Task: estimate the LDA result for an atomically thin sheet of Bi₂Sb₄Se₆Te₃.
Answer: calculated widest gap near the Fermi level 0.734 eV and calculated gap between filled and empty levels 0.734 eV

Task: estimate the HSE06 result for Cu replacing Zn (site 4 of 5) in MgZn₅S₆ (Cm) (1 in 15).
Answer: calculated widest gap near the Fermi level 2.271 eV, calculated gap between filled and empty levels 0.950 eV, net spin moment of the cell 1 μB and largest spin moment on one atom 0.496 μB

Q: What does vdW-DF-cx give for Zn replacing Al (site 2 of 3) in ordered Al₁.₅Ga₀.₅O₃ (R3) (1 in 12)?
A: The calculated widest gap near the Fermi level is 4.097 eV and the calculated gap between filled and empty levels is 0.000 eV.
Experiment gives Al1.5Ga0.5O3 (alloy, R-3c) a band gap of 7.88 eV (film, XPS energy-loss onset).

Task: estimate the SCAN result for N replacing C (site 4 of 5) in 15R-silicon carbide (5% N).
Answer: calculated widest gap near the Fermi level 1.722 eV and calculated gap between filled and empty levels 0.000 eV
When undoped SiC (15R, R3m) is measured, the band gap is 3.02 eV.

Q: What does TASK give for HgZnS2 (R3m)?
A: The calculated widest gap near the Fermi level is 1.514 eV and the calculated gap between filled and empty levels is 1.514 eV.

Task: estimate the GFN1-xTB (tight binding) result for SnSi₅C₆ (P3m1).
Answer: calculated widest gap near the Fermi level 1.844 eV and calculated gap between filled and empty levels 1.844 eV

Task: estimate the PBE0@PBE result for ordered WS₁.₅Se₀.₅ (P3m1).
Answer: calculated widest gap near the Fermi level 1.992 eV and calculated gap between filled and empty levels 1.992 eV

Task: estimate the HSE06 result for a neutral Si vacancy (site 2 of 2) in HfZrSi2O8 (I-4) (60-atom cell).
Answer: calculated widest gap near the Fermi level 3.128 eV, calculated gap between filled and empty levels 2.544 eV, net spin moment of the cell 4 μB and largest spin moment on one atom 0.758 μB

Q: What does r2SCANh give for Sb substituting for Te in Cd3TeS2 (Cm) (1 in 6) (remark: doubtful: the result may have an error that comes from the set-up or the analysis)?
A: The calculated widest gap near the Fermi level is 0.968 eV.

Q: What does BLYP give for Ba substituting for Sr in cubic SrTiO3 (Pm-3m) (1 in 8)?
A: The calculated widest gap near the Fermi level is 1.884 eV and the calculated gap between filled and empty levels is 1.884 eV.
Experimentally, undoped SrTiO3 (cubic perovskite, Pm-3m) has a band gap of 3.18 eV.

Task: estimate the PBEsol result for ordered Ga₀.₅Sc₀.₅N (P4̄m2).
Answer: calculated widest gap near the Fermi level 1.779 eV and calculated gap between filled and empty levels 1.779 eV

Task: estimate the r²SCAN result for caesium calcium bromide (P6₃/mmc).
Answer: calculated widest gap near the Fermi level 4.814 eV and calculated gap between filled and empty levels 4.814 eV

Task: estimate the HSE06 result for P replacing Te (site 1 of 3) in WMoSeTe₃ (P3m1) (1 in 12).
Answer: calculated widest gap near the Fermi level 0.575 eV and calculated gap between filled and empty levels 0.000 eV

Task: estimate the PBEsol result for a neutral Hf vacancy defect in a sheet of HfZrTiSe₆ (36-atom cell).
Answer: calculated widest gap near the Fermi level 0.346 eV and calculated gap between filled and empty levels 0.000 eV

Q: What does PBE+D3 give for a neutral Te-on-S antisite in Ga4TeSe2S (P3m1) (32-atom cell)?
A: The calculated widest gap near the Fermi level is 0.452 eV and the calculated gap between filled and empty levels is 0.452 eV.

Task: estimate the PBE+D3(BJ) result for Te substituting for S in HfSSe (P21/m) (1 in 8).
Answer: calculated widest gap near the Fermi level 0.421 eV and calculated gap between filled and empty levels 0.421 eV